## IrTlGe (space group P4/nmm)
r2SCAN+rVV10 results
volume per atom: 22.9 Å³ per atom

## FeCoGa2 (space group Fm-3m), no spin
DFT-r2SCAN results
volume per atom: 11.5 Å³ per atom

## tetragonal barium yttrium nickel oxide (BaY2NiO5) (space group P4/mbm)
DFT-r2SCAN results
volume per atom: 13.1 Å³ per atom
measured: BaY2NiO5 (Immm): volume 13.63 Å³/atom (diffraction)

## CaSbO2I (space group Cmmm)
DFT-r2SCAN results
volume per atom: 20.7 Å³ per atom

## hexagonal niobium silicide (Nb5Si3) (space group P63/mcm)
DFT-r2SCAN results
volume per atom: 16.2 Å³ per atom
measured: Nb5Si3 (I4/mcm): volume 16.03 Å³/atom (diffraction)

## trigonal BaNiTeO6 (space group P312)
r2SCAN+rVV10 results
volume per atom: 14.2 Å³ per atom

## orthorhombic Na-Sr-Pd compound NaSr2Pd2 (space group Immm)
DFT-r2SCAN results
volume per atom: 26.9 Å³ per atom

## tetragonal niobium oxide (NbO2) (space group I41/a)
DFT-r2SCAN results
volume per atom: 11.7 Å³ per atom

## tetragonal LaOCl (space group P4/nmm)
DFT-r2SCAN results
volume per atom: 19.6 Å³ per atom
measured: volume 19.47 Å³/atom (293 K, diffraction)

## monoclinic Mg2P3Cl (space group C2/c)
DFT-r2SCAN results
volume per atom: 22.5 Å³ per atom

## triclinic HgFe12O13Cl12 (space group P-1)
r2SCAN+U+rVV10 results
volume per atom: 18.7 Å³ per atom

## tetragonal Fe-Co-Ni compound Fe2CoNi (space group P4/mmm)
DFT-r2SCAN results
volume per atom: 11.4 Å³ per atom